{"compound": "trigonal lithium hexafluoroplumbate", "space_group": "P-31m, trigonal", "method": "PBEsol", "electron effective mass [mₑ]": 0.84}
{"compound": "GeBi2Te4", "space_group": "R-3m", "system": "-1.5% uniaxial strain along [1-100]", "lab value": "unstrained GeBi2Te4 (R-3m): band gap = 0.2 eV", "method": "rVV10", "calculated direct band gap [eV]": 0.515}
{"compound": "rhombohedral Ga2AgNaO4", "space_group": "R-3m, rhombohedral", "system": "superlattice with 1/1 periodicity", "method": "MACE-MPA-0 (machine-learned potential)", "ΔE_f [eV atom⁻¹]": -1.5}
{"compound": "tetragonal TiTe4", "space_group": "P4/mcc, tetragonal", "method": "r2SCAN", "near-Fermi-level density of states (DOS, window half-width ≈ 0.2 eV) [states/eV per atom]": 0.269, "Hill-averaged shear modulus G_H [GPa]": 22.24, "VRH-averaged elastic modulus E [GPa]": 53.52, "second-order elastic constant C11 [GPa]": 77.60, "second-order elastic constant C12 [GPa]": 17.31, "second-order elastic constant C13 [GPa]": 4.03}
{"compound": "monoclinic C2H6Zn", "space_group": "P2_1/c, monoclinic", "system": "at p = 1.5 GPa", "method": "HSE06+D3", "longest Zn–X distance (X = first-shell neighbor) [angstrom]": 1.933, "volume change [%]": -12.53}
{"compound": "rhombohedral Ru2Mo3Cr", "space_group": "R-3m, rhombohedral", "system": "-2.4% biaxial strain parallel to (11-20)", "method": "r2SCAN+SOC", "calculated band gap E_g [eV]": 0.0}
{"compound": "GeP", "space_group": "P-6m2", "lab value": "GeP (C2/m): volume = 20.75 Å³/atom (90 K, diffraction)", "method": "r2SCAN+D3(BJ)", "volume per atom [Å^3/atom]": 17}
{"compound": "LaAuSO2", "space_group": "P21", "system": "-1.2% biaxial strain in the (001) plane", "method": "r2SCAN", "calculated band gap E_g [eV]": 1.4}